Relaxed structures from a DFT study of interstitial Mn in Al2O3 (R-3c)

They can include metastable forms, forms that only their symmetry keeps from distorting, and reference structures, such as a clean host or a free molecule. Many lattices were held, and may come from another functional.

A supercell with the defect (32 Al, 1 Mn and 48 O atoms, charge +3, net moment 2 μB), relaxed in r2SCAN:
81
Lattice="-4.7539 -8.2341 0 -9.5079 0 0 -4.7539 -2.7447 -8.6536" pbc="T T T"
Al -14.262 -8.234 -8.409
Al -9.522 -8.142 -8.402
Al -7.204 -4.176 -8.402
Al -11.798 -4.15 -8.402
O -13.324 -9.617 -7.573
O -8.678 -9.635 -7.585
O -15.928 -8.353 -7.573
O -11.156 -8.373 -7.581
O -13.533 -6.729 -7.573
O -8.77 -6.728 -7.574
O -10.951 -5.509 -7.574
O -6.186 -5.475 -7.582
O -8.803 -4.229 -7.574
O -13.513 -4.135 -7.584
O -6.334 -2.695 -7.586
O -11.182 -2.618 -7.581
Al -11.875 -6.857 -6.733
Al -7.14 -6.856 -6.733
Al -9.508 -2.755 -6.733
Al -4.753 -2.745 -6.392
Al -16.605 -9.607 -6.221
Al -11.9 -9.577 -6.222
Al -14.28 -5.519 -6.221
Al -9.508 -5.489 -6.229
O -14.968 -9.734 -5.439
O -12.611 -8.097 -5.44
O -7.882 -8.142 -5.435
O -15.207 -6.873 -5.439
O -10.434 -6.865 -5.409
O -12.617 -5.574 -5.434
O -7.853 -5.605 -5.41
O -10.236 -4 -5.41
O -8.025 -2.755 -5.434
O -10.272 -9.718 -5.343
O -5.464 -4.039 -5.345
O -12.786 -2.713 -5.343
Al -14.262 -8.235 -4.721
Al -9.512 -8.217 -4.554
Al -11.868 -4.122 -4.554
Al -7.144 -4.13 -4.554
Al -7.148 -6.856 -4.1
Al -11.872 -6.849 -4.1
Al -9.504 -2.762 -4.1
Al -4.754 -2.744 -3.933
O -6.23 -8.266 -3.31
O -13.551 -6.94 -3.309
O -8.744 -1.26 -3.31
O -10.991 -8.223 -3.22
O -8.779 -6.978 -3.244
O -11.163 -5.373 -3.244
O -6.399 -5.405 -3.22
O -8.582 -4.114 -3.244
O -3.809 -4.105 -3.215
O -6.405 -2.881 -3.214
O -11.134 -2.837 -3.219
O -4.048 -1.244 -3.214
Al -9.508 -5.489 -2.425
Al -4.736 -5.46 -2.432
Al -7.115 -1.402 -2.432
Al -2.411 -1.371 -2.432
Al -14.263 -8.234 -2.262
Al -9.508 -8.224 -1.921
Al -11.876 -4.122 -1.921
Al -7.14 -4.122 -1.921
O -7.834 -8.361 -1.072
O -12.682 -8.283 -1.068
O -5.503 -6.844 -1.069
O -10.212 -6.75 -1.079
O -12.83 -5.504 -1.072
O -8.065 -5.469 -1.079
O -10.246 -4.251 -1.079
O -5.483 -4.25 -1.081
O -7.86 -2.606 -1.072
O -3.087 -2.625 -1.081
O -5.692 -1.361 -1.08
O -10.338 -1.343 -1.069
Al -11.812 -6.803 -0.251
Al -7.218 -6.829 -0.252
Al -9.493 -2.837 -0.252
Al -4.754 -2.745 -0.245
Mn 0 0 0

A supercell with the defect (64 Al, 1 Mn and 96 O atoms, charge +3, net moment 2 μB), relaxed in r2SCAN:
161
Lattice="9.5079 -5.4894 -4.3268 0 10.9788 -4.3268 9.5079 5.4894 4.3268" pbc="T T T"
O 7.928 5.53 -7.59
Al 9.508 5.489 -6.391
Al 9.485 2.694 -6.207
Al 7.098 6.906 -6.207
Al 11.939 6.867 -6.207
O 11.148 0.117 -5.411
O 8.575 1.352 -5.408
O 11.146 2.657 -5.425
O 8.794 4.196 -5.353
O 6.235 5.487 -5.425
O 10.984 5.518 -5.353
O 4.035 6.755 -5.411
O 8.745 6.754 -5.353
O 13.557 6.75 -5.408
O 11.141 8.325 -5.425
O 6.391 8.366 -5.409
O 13.34 9.596 -5.411
Al 9.507 0.015 -4.561
Al 4.767 8.227 -4.561
Al 14.249 8.226 -4.561
Al 7.113 4.103 -4.546
Al 11.905 4.109 -4.546
Al 9.504 8.256 -4.546
Al 9.482 -2.647 -4.08
Al 7.12 1.364 -4.081
Al 11.884 1.368 -4.079
Al 4.75 5.492 -4.079
Al 14.274 5.484 -4.081
Al 16.566 9.536 -4.08
Al 2.474 9.579 -4.08
Al 7.129 9.619 -4.081
Al 11.889 9.608 -4.079
Al 9.508 5.489 -3.917
O 10.333 -4.142 -3.263
O 8.052 -0.011 -3.252
O 10.231 1.26 -3.251
O 5.483 6.977 -3.251
O 14.999 6.979 -3.252
O 12.809 8.231 -3.251
O 5.472 9.5 -3.252
O 0.755 9.59 -3.264
O 7.851 -2.885 -3.248
O 12.589 -2.864 -3.244
O 10.24 -1.25 -3.239
O 12.8 -0.001 -3.242
O 5.472 1.257 -3.249
O 14.992 1.254 -3.237
O 7.849 2.847 -3.245
O 3.098 2.858 -3.237
O 12.613 2.851 -3.248
O 5.67 4.119 -3.248
O 10.438 4.106 -3.22
O 15.191 4.11 -3.249
O 3.107 5.383 -3.242
O 7.845 5.376 -3.22
O 12.625 5.374 -3.245
O 0.733 6.998 -3.244
O 10.241 6.986 -3.22
O 3.305 8.225 -3.239
O 8.049 8.247 -3.245
O 17.588 8.242 -3.248
O 10.239 9.498 -3.248
O 14.978 9.493 -3.239
O 3.083 11.111 -3.248
O 7.86 11.1 -3.249
O 12.616 11.086 -3.242
O 15.202 12.334 -3.244
O 10.434 12.357 -3.237
Al 7.123 -1.358 -2.4
Al 11.883 -1.361 -2.392
Al 4.752 2.748 -2.414
Al 9.499 2.725 -2.408
Al 14.26 2.741 -2.414
Al 16.63 6.848 -2.4
Al 2.387 6.857 -2.392
Al 7.117 6.879 -2.408
Al 11.906 6.864 -2.408
Al 4.77 10.978 -2.4
Al 9.511 10.979 -2.414
Al 14.252 10.972 -2.392
Al 4.763 0.006 -1.935
Al 9.504 0 -1.913
Al 14.246 0.001 -1.926
Al 2.385 4.131 -1.926
Al 7.109 4.114 -1.919
Al 11.898 4.1 -1.919
Al 16.628 4.122 -1.935
Al 4.755 8.237 -1.913
Al 14.264 8.231 -1.913
Al 9.516 8.254 -1.919
Al 7.132 12.34 -1.935
Al 11.892 12.337 -1.926
O 3.813 -1.356 -1.083
O 8.582 -1.378 -1.09
O 6.399 -0.107 -1.084
O 11.155 -0.122 -1.078
O 15.932 -0.132 -1.078
O 1.58 -0.041 -1.063
O 4.037 1.486 -1.088
O 8.776 1.481 -1.079
O 13.543 1.479 -1.075
O 1.427 2.737 -1.078
O 6.206 2.748 -1.076
O 10.966 2.732 -1.082
O 15.71 2.754 -1.088
O 4.017 4 -1.075
O 8.775 3.992 -1.107
O 13.533 4.001 -1.076
O 18.283 3.981 -1.083
O 6.39 5.605 -1.082
O 11.17 5.603 -1.107
O 15.908 5.596 -1.085
O 3.825 6.868 -1.078
O 8.578 6.873 -1.107
O 13.345 6.86 -1.079
O 6.402 8.127 -1.079
O 11.167 8.131 -1.082
O 15.918 8.121 -1.089
O 4.023 9.725 -1.09
O 8.784 9.719 -1.076
O 13.543 9.722 -1.078
O 6.215 10.979 -1.085
O 10.963 10.989 -1.075
O 8.775 12.229 -1.088
O 6.427 13.843 -1.083
O 11.164 13.864 -1.078
Al 9.508 5.489 -0.41
Al 2.449 1.443 -0.247
Al 7.127 1.371 -0.248
Al 11.886 1.359 -0.246
Al 16.541 1.399 -0.247
Al 4.742 5.495 -0.246
Al 14.265 5.487 -0.248
Al 7.131 9.611 -0.248
Al 11.895 9.614 -0.246
Al 9.533 13.626 -0.247
Mn 0 0 0
Al 9.511 2.723 0.22
Al 4.767 2.753 0.234
Al 14.248 2.752 0.234
Al 7.11 6.87 0.22
Al 11.902 6.876 0.22
Al 9.508 10.964 0.234
O 10.27 4.225 1.026
O 8.031 5.461 1.026
O 10.222 6.782 1.026
O 5.675 1.383 1.084
O 12.624 2.613 1.082
O 7.874 2.654 1.098
O 5.458 4.229 1.082
O 14.98 4.224 1.084
O 12.78 5.492 1.098
O 7.869 8.322 1.098
O 10.44 9.627 1.082
O 7.867 10.862 1.084
Al 7.076 4.112 1.88
Al 11.917 4.072 1.88
Al 9.53 8.284 1.88
Al 9.508 5.489 2.064
O 8.682 4.141 3.263
O 8.753 6.878 3.263

A supercell with the defect (32 Al, 1 Mn and 48 O atoms, charge +3, net moment 2 μB), relaxed in HSE06:
81
Lattice="-4.7509 -8.2288 0 -9.5018 0 0 -4.7509 -2.7429 -8.6486" pbc="T T T"
Al -14.253 -8.229 -8.403
Al -9.515 -8.137 -8.394
Al -7.199 -4.172 -8.395
Al -11.792 -4.148 -8.394
O -13.314 -9.612 -7.57
O -8.679 -9.635 -7.578
O -11.149 -8.369 -7.578
O -15.92 -8.349 -7.57
O -13.526 -6.723 -7.57
O -8.764 -6.723 -7.57
O -10.944 -5.506 -7.57
O -6.182 -5.471 -7.579
O -8.799 -4.226 -7.57
O -13.507 -4.123 -7.578
O -6.322 -2.696 -7.579
O -11.176 -2.616 -7.579
Al -11.869 -6.853 -6.731
Al -7.135 -6.852 -6.731
Al -9.503 -2.753 -6.731
Al -4.751 -2.744 -6.38
Al -16.596 -9.601 -6.218
Al -11.893 -9.572 -6.218
Al -14.271 -5.514 -6.218
Al -9.503 -5.486 -6.224
O -14.959 -9.729 -5.439
O -12.603 -8.092 -5.44
O -7.878 -8.136 -5.432
O -15.198 -6.869 -5.439
O -10.428 -6.861 -5.406
O -12.609 -5.57 -5.431
O -7.848 -5.602 -5.407
O -10.231 -3.997 -5.407
O -8.021 -2.754 -5.431
O -10.267 -9.713 -5.336
O -5.461 -4.038 -5.337
O -12.778 -2.71 -5.336
Al -14.253 -8.23 -4.727
Al -9.506 -8.211 -4.551
Al -11.86 -4.12 -4.551
Al -7.14 -4.127 -4.552
Al -7.144 -6.852 -4.097
Al -11.864 -6.845 -4.097
Al -9.498 -2.761 -4.097
Al -4.752 -2.742 -3.922
O -6.227 -8.262 -3.313
O -13.544 -6.934 -3.312
O -8.737 -1.259 -3.313
O -10.984 -8.217 -3.217
O -8.774 -6.974 -3.242
O -11.156 -5.37 -3.242
O -6.396 -5.402 -3.217
O -8.577 -4.111 -3.242
O -3.807 -4.103 -3.21
O -6.402 -2.88 -3.209
O -11.127 -2.836 -3.217
O -4.046 -1.243 -3.21
Al -9.502 -5.486 -2.425
Al -4.734 -5.458 -2.431
Al -7.112 -1.4 -2.43
Al -2.408 -1.37 -2.431
Al -14.254 -8.228 -2.269
Al -9.502 -8.219 -1.918
Al -11.87 -4.12 -1.918
Al -7.136 -4.119 -1.918
O -7.829 -8.356 -1.07
O -12.683 -8.276 -1.07
O -5.497 -6.848 -1.071
O -10.206 -6.745 -1.079
O -12.823 -5.501 -1.07
O -8.061 -5.466 -1.079
O -10.24 -4.249 -1.079
O -5.479 -4.249 -1.079
O -7.856 -2.603 -1.07
O -3.085 -2.623 -1.079
O -5.691 -1.36 -1.078
O -10.326 -1.336 -1.07
Al -11.805 -6.8 -0.254
Al -7.213 -6.824 -0.254
Al -9.489 -2.835 -0.255
Al -4.752 -2.743 -0.245
Mn -0.001 0 0

A supercell with the defect (32 Al, 1 Mn and 48 O atoms, charge +3, net moment 2 μB), relaxed in PBEsol:
81
Lattice="-4.7727 -8.2666 0 -9.5455 0 0 -4.7727 -2.7555 -8.6721" pbc="T T T"
Al -14.319 -8.266 -8.422
Al -9.562 -8.178 -8.418
Al -11.848 -4.164 -8.419
Al -7.229 -4.191 -8.419
O -13.374 -9.656 -7.588
O -8.712 -9.676 -7.605
O -15.993 -8.388 -7.587
O -11.202 -8.408 -7.596
O -13.588 -6.753 -7.587
O -8.807 -6.752 -7.592
O -10.993 -5.531 -7.592
O -6.208 -5.496 -7.597
O -8.84 -4.248 -7.592
O -13.57 -4.15 -7.605
O -6.357 -2.704 -7.606
O -11.228 -2.626 -7.596
Al -11.922 -6.884 -6.751
Al -7.169 -6.883 -6.751
Al -9.546 -2.767 -6.751
Al -4.772 -2.756 -6.41
Al -16.67 -9.646 -6.231
Al -11.948 -9.614 -6.231
Al -14.338 -5.541 -6.231
Al -9.546 -5.511 -6.24
O -15.025 -9.776 -5.45
O -12.659 -8.126 -5.45
O -10.314 -9.759 -5.352
O -7.915 -8.173 -5.448
O -15.271 -6.901 -5.45
O -10.478 -6.892 -5.421
O -12.665 -5.596 -5.447
O -7.884 -5.63 -5.422
O -5.485 -4.055 -5.353
O -10.277 -4.015 -5.422
O -8.058 -2.768 -5.447
O -12.838 -2.722 -5.352
Al -14.319 -8.268 -4.735
Al -9.551 -8.249 -4.566
Al -11.915 -4.138 -4.566
Al -7.173 -4.147 -4.567
Al -11.92 -6.876 -4.106
Al -7.177 -6.884 -4.106
Al -9.541 -2.773 -4.106
Al -4.773 -2.755 -3.938
O -6.254 -8.3 -3.32
O -13.607 -6.967 -3.319
O -8.816 -7.008 -3.25
O -11.208 -5.393 -3.25
O -8.614 -4.13 -3.251
O -8.778 -1.263 -3.32
O -11.034 -8.254 -3.225
O -6.427 -5.426 -3.225
O -3.821 -4.122 -3.223
O -6.433 -2.896 -3.222
O -11.177 -2.85 -3.224
O -4.067 -1.246 -3.222
Al -9.546 -5.511 -2.432
Al -4.755 -5.481 -2.441
Al -7.144 -1.408 -2.441
Al -2.422 -1.376 -2.441
Al -14.32 -8.266 -2.263
Al -9.546 -8.255 -1.921
Al -11.923 -4.139 -1.921
Al -7.17 -4.138 -1.921
O -7.864 -8.396 -1.076
O -12.735 -8.319 -1.066
O -5.522 -6.873 -1.067
O -10.253 -6.775 -1.08
O -12.884 -5.526 -1.075
O -8.1 -5.492 -1.08
O -10.286 -4.27 -1.08
O -5.504 -4.27 -1.085
O -7.89 -2.614 -1.076
O -3.099 -2.634 -1.085
O -5.718 -1.367 -1.084
O -10.38 -1.346 -1.067
Al -7.244 -6.859 -0.254
Al -11.863 -6.831 -0.253
Al -9.531 -2.845 -0.254
Al -4.774 -2.756 -0.25
Mn -0.001 0 0
